DFT results

At the DFT-PBEsol level, Al2Cu4Ni (R3m, rhombohedral) (biaxially strained by +2.25% in the (0001) plane, cell otherwise fixed) shows a density of states within about 0.2 eV of the Fermi level of 0.401 states/eV per atom.
At the DFT-PBEsol level, MoW2Si6 (C222, orthorhombic) shows a lattice constant a of 4.576 Å, a lattice constant b of 7.933 Å, a lattice constant c of 6.593 Å, a density of 8.771 g/cm³, a mean distance to the nearest neighbour of 2.556 Å and a shortest distance from Mo to its first shell of neighbours of 2.564 Å.
According to DFT-PBE, Ti3C2 MXene (P63/mmc, hexagonal) has a volume of 12 Å³/atom.
At the MACE-MPA-0 (machine-learned potential) level, TiZrSn2O6 (P4mm, tetragonal) shows a formation energy of -2.5 eV/atom.
At the DFT (r2SCAN) level, AlIn4PAs4 (Cm, monoclinic) (-3% (010) biaxial strain) shows a theoretical smallest direct gap of 0.753 eV.
At the r2SCAN+rVV10 level, Mo3WS4Se4 (Cm, monoclinic) shows a theoretical smallest direct gap of 1.429 eV.
At the DFT (LDA) level, TiZrCaSrO6 (I-4, tetragonal) shows a lattice constant a of 5.477 Å, a lattice constant c of 7.987 Å, a density of 5.029 g/cm³, a mean distance to the nearest neighbour of 2.056 Å, a shortest distance from Ti to its first shell of neighbours of 1.938 Å and a longest distance from Ti to its first shell of neighbours of 1.940 Å.
According to DFT (r2SCAN), SnSiO4 (Cc, monoclinic) (+1.2% axial strain in the [010] direction) has a volume of 17 Å³/atom.
At the DFT-PBEsol level, Al2In5P2As5 (R3m, rhombohedral) (-1% axial strain in the [0001] direction) shows a mean transverse strain of 0.234 %.
At the DFT (LDA) level, GaInP2 (P-4m2, tetragonal) (cell parameters taken from InGaAs2) shows a lowest optical phonon at the zone centre (negative if imaginary) of 87.00 cm⁻¹.
At the DFT-PBE level, TiZrBa2O6 (P4/mmm, tetragonal) (+2.4% (001) biaxial strain) (remark: doubtful) shows a hole mass (harmonic mean over directions) of 1.384 m_e.
According to DFT (LDA), NbTaTiC3 (P3m1, trigonal) has a density of states within about 0.4 eV of the Fermi level of 0.321 states/eV per atom.
According to DFT-PBE, Ni5Fe2Cu3 (P4/mmm, tetragonal) has a density of states within about 0.2 eV of the Fermi level of 1.030 states/eV per atom, a spin polarisation near the Fermi level of -57.63 % and a largest spin moment on one atom of 2.898 μB.
At the DFT-PBEsol level, Cu2NiPt (R3m, rhombohedral) shows a volume of 12 Å³/atom.
According to DFT-PBE, MoW (R-3m, rhombohedral) has a density of states within about 0.2 eV of the Fermi level of 0.798 states/eV per atom, a mean Fermi velocity of 6.595 10⁵ m/s and an energy relative to the Cmme structure of 385.3 meV/atom.
At the r2SCAN+rVV10 level, lanthanum yttrium oxide (LaYO3) (P3m1, trigonal) shows a volume of 15 Å³/atom.
According to PBE+U, Eu3GeSi (Cmmm, orthorhombic) has a volume of 30 Å³/atom.
According to DFT (r2SCAN), CdZnTe2 (P-4m2, tetragonal) (biaxially strained by +3.6% in the (001) plane, cell otherwise fixed) (remark: without LO-TO splitting) has a highest zone-center phonon frequency of 152 cm-1.
According to DFT-PBEsol, Mn2SeTe (P-6m2, hexagonal) (-3.6% axial strain along [0001] at fixed cross-section) has a mean Fermi velocity of 3.016 10⁵ m/s, a largest spin moment on one atom of 3.530 μB, an energy relative to the unstrained cell of 8.961 meV/atom and a uniaxial stress, positive in tension of -3.399 GPa.
According to DFT-PBE, NbFeLiO4 (Imma, orthorhombic) (+1.5% [100]/[010] shear strain) has a mean distance to the nearest neighbour of 2.021 Å, a shortest distance from O to its first shell of neighbours of 1.991 Å and a longest distance from O to its first shell of neighbours of 2.212 Å.
Experiment gives Mg3Sb2 (P-3m1) a volume of 26.18 Å³/atom (diffraction). At the PET-OMat-S+D3(BJ) (machine-learned potential) level, magnesium antimonide (Mg3Sb2) (P-3m1, trigonal) shows a volume of 25 Å³/atom.
According to DFT (LDA), SnSi3C4 (R3m, rhombohedral) has a density of states within about 0.2 eV of the Fermi level of 0.181 states/eV per atom.
According to HSE06@PBE, GaBP2 (P-4m2, tetragonal) has a theoretical band gap of 1.1 eV.
At the PBE+U level, WNi6Ba4O16 (I-4m2, tetragonal) shows a volume of 18 Å³/atom.
According to DFT-PBE, Cd2CaSb2 (P-3m1, trigonal) (cell parameters taken from CaMn2Sb2) has a lowest optical phonon at the zone centre (negative if imaginary) of 60.00 cm⁻¹.
According to optB88-vdW, Al2Ga2PAs3 (P-4m2, tetragonal) (-1% (001) biaxial strain) has a hole mass (harmonic mean over directions) of 0.194 m_e.
At the DFT-PBE level, CSi5 (P3m1) shows an elastic constant C33 of 258.3 GPa and an elastic constant C44 of 61.81 GPa.
At the PET-OMAD-S (machine-learned potential) level, SnGeSiN4 (Pm, monoclinic) (+1.5% (100) biaxial strain) shows a volume of 13 Å³/atom.
When unstrained Tl3AsSe3 (R3m) is measured, the band gap is 1.3 eV. According to DFT (r2SCAN), thallium arsenic selenide (Tl3AsSe3) (R3m, rhombohedral) (cell parameters taken from Tl3AsS3) has a theoretical band gap of 0.6 eV.
Experiment gives ZrSiO4 (I41/amd) a volume of 10.93 Å³/atom (diffraction). According to DFT (LDA), zirconium silicate (ZrSiO4) (P-4m2, tetragonal) has a volume of 10 Å³/atom.
According to DFT-PBE, BiVO4 (P-4m2) has a formation energy of -1.4 eV/atom.
According to WC, NiFe2 (I4/mmm, tetragonal) (1.5 GPa) has a theoretical band gap of 0.0 eV.